DFT results

Q: What does r2SCAN give for C15 GdIr2?
A: The largest atomic moment is 7.11 μB, the magnetisation is 1.52 T, the size of the spin polarisation at Fermi level is 14 % and the lead of parallel spins over the best other order is 18 meV per magnetic atom.
In the lab, it shows a net moment of 2.33 μB/atom (roughly, by magnetic measurements).